First-principles data

According to DFT-r2SCAN, SrRh2Ge2 (I4/mmm) has a ΔEf of -0.85 eV/atom.
Measurements on LiCoO2 (R-3m) find a formation enthalpy of -1.757 eV/atom (powder, 298 K, high-temperature oxide melt drop solution calorimetry). According to DFT-r2SCAN, layered LiCoO2 (R-3m) has a ΔEf of -1.75 eV/atom.
According to DFT-r2SCAN, Ba2RhTaO6 (Fm-3m) has a shear modulus G of 103 GPa and a Young's modulus E of 259 GPa.
At the DFT-r2SCAN level, Rb26Si6O25 (P-3) shows a crystal density of 3.78 g/cm^3, an E_compound − E_competing phases of 29 meV atom⁻¹ and a crystal binding energy relative to isolated atoms of 4.14 eV/atom.
At the learned potential, on a structure that it relaxed and DFT didn't level, the (131) surface plane of ErNiGe3 (erbium nickel germanide) (Cmmm) shows an E_ads(H) (MLIP relaxation and energy) of -0.18 eV, an energy of adsorption of CH3 from a machine-learning force field (MLFF) at the MLFF-relaxed geometry of 0.47 eV and a MLP-predicted Ead of H minus that of CH3 on the MLP-relaxed structure of -0.64 eV.
At the DFT-PBE level, YRhPb (P-62m) shows a magnetization M of 0.00 Bohr magnetons per atom.
According to r²SCAN with independent particles and HSE06's gap, where absorption reaches 1 per μm, Li2MgGeO4 (lithium magnesium germanate) (Pmn21) (gap: HSE06, wavelength: 589, thickness: 500) has an optical absorption edge taken at α = 1 μm⁻¹ of 5.88 eV.
According to DFT-r2SCAN, Sc2Ni2PbBi (P-4m2) has a ΔEf of -0.58 eV/atom.